DFT results

When P at the Si position (site 3 of 3) in orthorhombic barium disilicide (on 1 of 16 sublattice sites) is calculated with r²SCAN, the theoretical widest gap near the Fermi level is 0.954 eV and the theoretical gap between filled and empty levels is 0.000 eV. When undoped BaSi2 (orthorhombic, BaSi2 type, Pnma) is measured, the band gap is 1.3 eV (300 K, indirect; one of two listed values).
When Ge substituting for P (site 1 of 2) in BaSrCd4P4 (P-1) (1 in 12) is calculated with r²SCAN (remark: doubtful), the net spin moment of the cell is 0.213 μB and the largest spin moment on one atom is 0.046 μB.
We ran TPSS on ferroelectric orthorhombic hafnium oxide (remark: doubtful: it includes the strain energy of another functional's geometry) and found that its formation energy is -3.6 eV per atom. When HfO2 (phase not stated) is measured, the formation enthalpy is -271 kcal/mol, or -3.92 eV/atom (298 K).
We ran r²SCAN on the (101) face of tetragonal CaCo2As2 (I4/mmm) (thickness t = 11.2 Å) (remark: doubtful: it includes the strain energy of another functional's geometry) and found that its surface energy is 1.2 J/m².
When Se at the P position (next to 1 Al and 3 In) in trigonal In2AlP2Sb (P3m1) (on 1 of 8 sublattice sites) is calculated with PBE+D4, the density of states within about 0.4 eV of the Fermi level is 0.185 states/eV per atom.
When the (110) surface of HfFeSe (F-43m) (6.1 Å film) is calculated with PET-OMAD-S (machine-learned potential), the surface energy is 1.3 J/m².
When a free-standing 2D crystal of orthorhombic W2S3Te (Pmn21) (2-layer-thick film) is calculated with PBE0@PBE (remark: doubtful), the electron affinity is 4.5 eV.
When a neutral vacancy on the Ti sublattice (site 1 of 2) in tetragonal Ti2Pt2GeSi (P-4m2) (-0.75% biaxial strain in the (001) plane, 48-atom supercell) is calculated with r²SCAN, the theoretical widest gap near the Fermi level is 0.368 eV and the theoretical gap between filled and empty levels is 0.000 eV.
We ran optB88-vdW on rhombohedral GST124 (GeSb2Te4) (R3m) and found that its formation energy is -0.1 eV per atom. Measurements on GeSb2Te4 (phase not stated) find a formation enthalpy of -92 kJ/mol.
When Mn substituting for Zn (site 2 of 4) in MgCdZn4O6 (P3m1) (25% Mn) is calculated with r²SCAN, the lattice constant a is 3.316 Å, the lattice constant c is 16.17 Å, the mean distance from the doped site to its 4 nearest neighbours is 2.037 Å and the change in volume per atom is 2.159 %.
We ran GGA-PBE on Cu2TlSe2 (I4/mmm) (remark: doubtful: it includes the strain energy of another functional's geometry) and found that its formation energy is -0.2 eV per atom. Experiment gives Cu2TlSe2 (I4/mmm) a formation enthalpy of -118.6 kJ/mol, or -0.2459 eV/atom (298 K, EMF of cells with a Cu+ solid electrolyte).
When the (11-20) face of trigonal BaNa2S2 (P-3m1) (thickness t = 11.4 Å) is calculated with GGA-PBEsol, the electron affinity is 2.0 eV.
We ran GGA-PBEsol on neutral N in an interstitial position in β-cobalt (27-atom host supercell, chemical potentials taken from the elemental phases) (remark: doubtful) and found that its formation energy is -0.2 eV.
We ran optB88-vdW on a neutral vacancy on the Te sublattice (site 1 of 3) in trigonal W3MoSe5Te3 (P3m1) (36-atom host supercell, chemical potentials taken from the elemental phases) and found that its formation energy is 1.9 eV.
We ran r²SCAN on tetragonal IrPdGe (P4/nmm) and found that its lattice constant a is 3.888 Å and its lattice constant c is 6.262 Å.
When a free-standing 2D crystal of monoclinic TiMoS4 (Cm) (2-layer-thick film) is calculated with PBE+D3(BJ), the cleavage energy is 0.6 J/m².
When a neutral vacancy on the Ru sublattice (14-fold site) in monoclinic Ru3Rh2NiAl6 (C2/m) (24-site supercell) is calculated with AM05, the density of states within about 0.4 eV of the Fermi level is 0.322 states/eV per atom.
When the (010) face of orthorhombic titanium monosilicide (TiSi) (Cmmm) (thickness t = 4.1 Å) is calculated with r²SCAN, the density of states within about 0.2 eV of the Fermi level is 0.405 states/eV per atom.
We ran LDA on the (11-20) surface of CdSiNSb (P3m1) (3.9 Å film) and found that its ionization potential is 5.1 eV.
We ran GGA-PBEsol on MgCu2-type ZrZn2 and found that its lattice constant a is 7.266 Å. In experiments on it, a = 7.394 Å (MgCu2 type (C15)).
When monoclinic Be3Te2S (Cc) is calculated with GGA-PBEsol, the mean distance from S to its 4 nearest neighbours is 2.133 Å and the mean distance from Te to its 4 nearest neighbours is 2.422 Å.
We ran HSE on trigonal Cd2SSe (P3m1) and found that its theoretical band gap is 1.8 eV.
We ran HSEsol on Sb at the Se position in trigonal Mg2Zn2S3Se (P3m1) (on 1 of 4 sublattice sites) (remark: doubtful: the k-mesh, or the interpolation on it, may be too coarse) and found that its net spin moment of the cell is 0.000 μB and its largest spin moment on one atom is 0.000 μB.
We ran r2SCAN+rVV10 on trigonal InScN2 (P3m1) (with -1% equibiaxial strain applied parallel to (0001)) and found that its theoretical widest gap near the Fermi level is 1.820 eV and its theoretical gap between filled and empty levels is 1.820 eV.